With r2SCAN+U+rVV10, we obtain for Bi2NiHfO6 in R3 a highest magnetic moment on any atom of 1.70 μ_B, a μ_0M_s of 0.00 T and a min(E_non-FM) − E_FM of -1 meV per magnetic atom.
With r²SCAN, we obtain for Ag2IrGa in I4/mmm a formation energy of -0.04 eV/atom.
Calculations on Ba2NiO6Th in C2/m, #12 with r²SCAN yield a compression modulus of 112 GPa.
With r2SCAN+rVV10, we obtain for Se7WZr2 in Pm, #6 a theoretical density of 6.39 g cm⁻³, a decomposition energy ΔE_d (compound minus competing phases) of 104 meV per atom, a cohesive energy of 4.98 eV/atom and an electronic DOS g(E_F) of 0.08 per eV per atom.
Calculations on Au4ClP in P-3, #147 with r2SCAN+rVV10 yield a V/N of 20.1 Å³ per atom.
With PBEsol, we obtain for the (001) surface of B2Fe5Si in I4/mcm, #140 a vacuum work function of 4.62 eV.
With r²SCAN, we obtain for In2O5Ru in Pnma, #62 a highest magnetic moment on any atom of 0.77 μ_B, a μ_0M_s of 0.00 T and a min(E_non-FM) − E_FM of -83 meV per magnetic atom.
Calculations on Be2SiO4 in Pnma (no spin) with r²SCAN yield a V/N of 8.7 Å³ per atom. Experiment gives Be2SiO4 (R-3) a volume of 8.82 Å³/atom (diffraction).
With PBEsol+DMFT at 600 K, paramagnetic, we obtain for Mn2O4Zr in P4_122, #91 (double counting: following, bands: pbesol, kelvin: 600) a PM-phase electronic gap within DMFT of 3.7 eV, a largest long-time local moment (z component, paramagnetic DMFT) of 4.84 μ_B and a maximum DMFT instantaneous local moment √⟨m_z²⟩ of 4.86 μ_B.
Calculations on AsCr in P6_3/mmc, #194 with r2SCAN+rVV10 yield a highest magnetic moment on any atom of 2.80 μ_B, a μ_0M_s of 0.00 T, an absolute value of the spin polarization at E_F of 0.00 % and a min(E_non-FM) − E_FM of -31.8 meV per magnetic atom. Measurements on AsCr (MnP type, Pnma) find an ordered moment of 1.67 μB (for Cr, double helix). Measurements on AsCr (zincblende, F-43m) find a saturation magnetisation of 0.704 T.
Calculations on Nb2MoSi2 in P4/mbm (compare: mixture) with PBEsol yield a PBEsol equilibrium volume of 15.09 Å³ per atom and a PBEsol formation enthalpy ΔH_f at 0 K of -0.612 eV/atom.
Calculations on CoN4VW in Pmma, #51 with r²SCAN yield a theoretical density of 8.53 g cm⁻³, a decomposition energy ΔE_d (compound minus competing phases) of 399 meV per atom, a cohesive energy of 5.41 eV/atom and an electronic DOS g(E_F) of 0.45 per eV per atom.